First-principles data

* Li4NbO5 (P-1): HSE heat of formation -2.2 eV atom⁻¹
* hafnium titanium manganese carbide (HfTiMnC) (P4/mmm): r²SCAN net spin moment 0.0 μ_B/atom
* ScB3S6 (P-31c): r²SCAN+rVV10 calculated minimum direct energy gap 2.13 eV
* bismuth palladium hafnium oxide (Bi2PdHfO6) (P21/c): r²SCAN+rVV10 net spin moment 0.0 μ_B/atom
* thulium osmium telluride (Tm5OsTe4) (I4/m): r²SCAN+rVV10, harmonic lowest zone-centre optical mode frequency calculated with r2SCAN (negative if imaginary) 27 cm-1, highest Γ-point phonon frequency without LO-TO splitting (r2SCAN) 167 cm-1, softest cell-doubling zone-boundary phonon in r2SCAN (imaginary frequencies given as negative) -34 cm-1, r2SCAN most negative phonon frequency (0 if no imaginary modes) -34 cm-1, maximum phonon wavenumber at the r2SCAN level 176 cm-1
* NaPb (R-3m): r²SCAN+rVV10 heat of formation -0.2 eV atom⁻¹; vs experiment: NaPb (I41/acd): formation enthalpy -45.9 kJ/mol (298 K)
* iron germanide (Fe3Ge) (Immm): r²SCAN atomic volume 12 Å^3/atom; vs experiment: Fe3Ge (P63/mmc): volume 12.21 Å³/atom (diffraction)
* barium yttrium tungsten arsenide (Ba3YWAs5) (P-1): HSE heat of formation -1.0 eV atom⁻¹
* CsNa2LaBi2 intermetallic (Pbcm): r²SCAN heat of formation -0.7 eV atom⁻¹
* RhSiSb (P21/c): r²SCAN+rVV10 heat of formation -0.4 eV atom⁻¹
* barium lanthanum copper oxide (BaLaCu2O4) (Cmmm): HSE calculated E_gap 3.0 eV
* Zr2AgB3 (P-3m1), (0001) surface: r²SCAN vacuum work function 3.4 eV
* CoIBr (I212121): HSE calculated E_gap 3.2 eV
* vanadium technetium oxide (V5Tc5O24) (P1): HSE atomic volume 16 Å^3/atom
* copper manganese tin oxide (Cu2MnSnO4) (C2/m): r²SCAN+U decomposition energy (negative if stable) 50 meV atom⁻¹
* T′-La2CuO4: r²SCAN+U ρ 6.67 g/cm^3, decomposition energy (negative if stable) -20 meV atom⁻¹; vs experiment: La2CuO4 (Cmce): density 7.03 g/cm³ (single crystal, annealed in N2)
* copper nickel hafnium oxide (CuNiHfO4) (Pc): r²SCAN+U ρ 7.98 g/cm^3, decomposition energy (negative if stable) 57 meV atom⁻¹
* Zn2GeO3 (P21): r²SCAN atomic volume 14 Å^3/atom
* scandium indium oxide (ScInO3) (R-3): HSE calculated E_gap 4.9 eV
* copper mercury oxide (CuHgO2) (C2/m): r²SCAN+U+rVV10 modulus of rigidity (G) 18 GPa, Young's modulus E 48 GPa
* SrCuS2O6 (P-1): r²SCAN atomic volume 13 Å^3/atom
* hafnium germanide (HfGe3) (Pmma): PET-MAD, harmonic, on a structure that the potential relaxed and DFT didn't lowest Γ-point optical phonon frequency from a machine-learned potential (negative if imaginary) -24 cm-1, maximum phonon frequency at Γ from a machine-learned interatomic potential (no NAC) 318 cm-1, MLIP-predicted frequency of the softest cell-doubling mode (negative for an unstable mode) -24 cm-1, imaginary soft-mode frequency from an ML potential (most negative value, 0 if none) -24 cm-1, MLIP maximum phonon frequency 318 cm-1
* Sr2MnGeO6 (Fm-3m): r²SCAN atomic volume 11 Å^3/atom
* BiSnGeO5 (I41): r²SCAN+rVV10 calculated E_gap 1.3 eV
* lithium vanadium molybdenum nitride (Li2VMo3N6) (Cm): GGA-PBEsol heat of formation -0.9 eV atom⁻¹
* Cu6FeSbO8 (C2/m): r²SCAN+U compression modulus 121 GPa
* zinc aluminum tantalum sulfide (ZnAl2TaS6) (P1): r²SCAN+rVV10 heat of formation -1.2 eV atom⁻¹
* thallium gallium oxide (TlGaO3) (P63/mmc): r²SCAN compression modulus 177 GPa
* HgGeTe2 (R-3m), type: chalcopyrite: the RPA on a second structure type (on r²SCAN's orbitals) RPA relative energy of the chalcopyrite phase 155 meV atom⁻¹, absolute RPA energy difference relative to the chalcopyrite structure 155 meV atom⁻¹
* manganese tungsten oxide (Mn2WO5) (Immm): r²SCAN+U heat of formation -2.0 eV atom⁻¹
* NaMn3O6 (Cmcm): r²SCAN+U+rVV10 heat of formation -1.9 eV atom⁻¹
* La2SbO5 (P21/c), no spin: r²SCAN+rVV10 heat of formation -3.0 eV atom⁻¹